Simulation summary

According to PET-OMat-S (machine-learned potential), a freestanding sheet of AsSbI6 (remark: without LO-TO splitting) has a highest-frequency Γ mode without LO–TO splitting of 183 cm⁻¹.

According to MS2, willemite-II Si3N4 (pressurized to 4 GPa) has a volume of 9.4 Å^3/atom. In experiments on Si3N4 (P63/m) at ambient pressure, the volume is 10.39 Å³/atom (200 K, diffraction).